Q: What does GGA-PBEsol give for CuAu-ordered InGaSb$_2$ (P-4m2)?
A: The lattice constant a is 4.462 Å, the lattice constant c is 6.340 Å, the density is 5.632 g/cm³ and the mean distance to the nearest neighbour is 2.706 Å.

Q: What does MACE-MPA-0 (machine-learned potential) give for lead niobium titanium oxide (Pb$_2$NbTiO$_6$) (P4/mmm) (+3% uniaxial strain along [110])?
A: The energy relative to the unstrained cell is 6.171 meV/atom and the uniaxial stress, positive in tension is 5.016 GPa.

Q: What does GGA-PBE give for lead hafnium zirconium oxide (Pb$_2$HfZrO$_6$) (Pmm2) (remark: doubtful: it includes the strain energy of another functional's geometry)?
A: The formation energy is -2.53 eV per atom.

Q: What does r²SCAN give for CeO$_2$ (cerium(IV) oxide) (I4$_1$/amd)?
A: The theoretical smallest direct gap is 2.004 eV.
Experiment gives CeO2 (fluorite, Fm-3m) a smallest direct gap of 3.37 eV (powder, diffuse reflectance).